DFT results

[HSE06] ordered Cs0.5K0.5MgSb0.25As0.75 [I4mm], ε_biax = +0.75% in the (001) plane (remark: without LO-TO splitting): highest Γ-point phonon frequency = 307 1/cm
[PBEsol] ordered Ga0.5Al0.5As0.75Sb0.25 [Fmm2]: transverse acoustic velocity v_T in polycrystalline form = 2.852 km s⁻¹, Debye temperature (elastic) = 326.3 K
[r2SCAN] HfPd3Zn2 [P4/mmm], on the lattice of NbPd3Zn2: ρ(300 K) = 12.8 μΩ-cm
[HSE06] Ga1 In2 Mg2 Ru1 [C2/m]: DOS near E_F (about ±0.4 eV) = 0.333 states/eV per atom, isotropic shear modulus μ (Hill approximation) = 42.83 GPa, E_Hill = 109.6 GPa, maximum phonon frequency at Γ (simulation cell) = 277.4 1/cm, Poisson's ratio (Voigt–Reuss–Hill average) = 0.280, longitudinal wave velocity of the polycrystalline aggregate = 4.690 km s⁻¹
[HSE06] Ba1 La2 O6 Sn1 [R3]: ΔE_f = -2.77 eV atom⁻¹
[PBEsol] Ba1 O6 Pt1 S1 [P312]: hole effective mass (harmonic mean over directions) = 3.415 m0, isotropic shear modulus μ (Hill approximation) = 46.53 GPa, E_Hill = 123.7 GPa, C11 = 236.5 GPa, C12 = 129.6 GPa
[optB88-vdW] Bi1 In1 S2 [C2/m]: calculated band gap = 0.00 eV
[HSE06] Rh5 Ta3 [Cmmm], ε_biax = +1.6% in the (001) plane: volume per atom = 15.3 Å³ per atom
[r2SCAN] C1 Nb4 P1 Sb2 [P-3m1]: DOS near E_F (about ±0.2 eV) = 0.515 states/eV per atom
[PBEsol] VTaO5 [C2/c]: volume per atom = 14.7 Å³ per atom [lab value: VTaO5 (Pnma): volume 16.19 Å³/atom (diffraction)]
[PBEsol+D3(BJ)] Mg2 N2 Zn1 [I4/mmm]: volume per atom = 11.5 Å³ per atom
[PBEsol] Ni5 V1 [C2/m], +0.5% uniaxial strain parallel to [001]: DOS near E_F (about ±0.2 eV) = 1.039 states/eV per atom, energy relative to the unstrained structure = 0.225 meV per atom, uniaxial stress (+ tensile, − compressive) = 1.321 GPa